{"formula": "LaMnGe", "sg": "Pmmn", "case": "spiral magnetic structure, 90° turn angle", "experiment": "LaMnGe (P4/nmm): ordered moment = 3.58 μB (for Mn, 2 K, neutron powder diffraction)", "xc": "HISS", "electronic DOS in a window of about ±0.4 eV centered on the Fermi energy [states/eV per atom]": 0.349, "largest local spin magnetic moment μ_spin [μB]": 4.007}
{"formula": "Pd4CuIn", "sg": "C2/m", "xc": "PET-OMAD-S (machine-learned potential)", "volume per atom [Å^3/atom]": 14.8}
{"formula": "Zr4HfSiN2", "sg": "P-6m2", "case": "-1.2% biaxial strain in the (0001) plane", "xc": "r2SCAN", "electronic DOS in a window of about ±0.2 eV centered on the Fermi energy [states/eV per atom]": 0.549, "energy difference ΔE with respect to the unstrained lattice [meV atom⁻¹]": 4.637, "⟨σ_∥⟩ (tension positive) [GPa]": -3.711}
{"formula": "W2MoS4Te2", "sg": "Cm", "xc": "HSE12s", "computed energy band gap [eV]": 1.14}
{"formula": "Pd4In3", "sg": "R-3", "case": "under uniaxial strain of +0.75% in the [1-100] direction", "xc": "HSE06", "computed energy band gap [eV]": 0.00}
{"formula": "C14H12N2S4", "sg": "P-1", "case": "under an applied pressure of 2 GPa", "xc": "DD-r2SCANH", "computed direct gap E_g,dir [eV]": 2.126}
{"formula": "Ni3PtAu2Cu9", "sg": "Cm", "xc": "PET-OMat-S (machine-learned potential)", "volume per atom [Å^3/atom]": 12.9}
{"formula": "Ta2W2S7Te", "sg": "P3m1", "xc": "r2SCAN+D3(BJ)", "formation energy [eV atom⁻¹]": -0.98}
{"formula": "In2AlGa5P6As2", "sg": "Pm", "xc": "PBEsol0", "computed energy band gap [eV]": 2.29}
{"formula": "Cd4MnPd5", "sg": "P4/mmm", "case": "(100)-layered antiferromagnetic order", "xc": "r2SCAN", "remark": "doubtful: it includes the strain energy of another functional's geometry", "ΔE vs. FM start [meV per Mn atom]": 12.39}
{"formula": "MnGaSbS", "sg": "R3m", "xc": "PBEsol+SOC", "remark": "not the ground state", "magnetic moment per atom [μB per atom]": 1.24}
{"formula": "WCr2PtC", "sg": "P4/mmm", "case": "(001) plane strained biaxially by +0.5%", "xc": "LDA", "electronic DOS in a window of about ±0.4 eV centered on the Fermi energy [states/eV per atom]": 0.984, "largest local spin magnetic moment μ_spin [μB]": 1.045}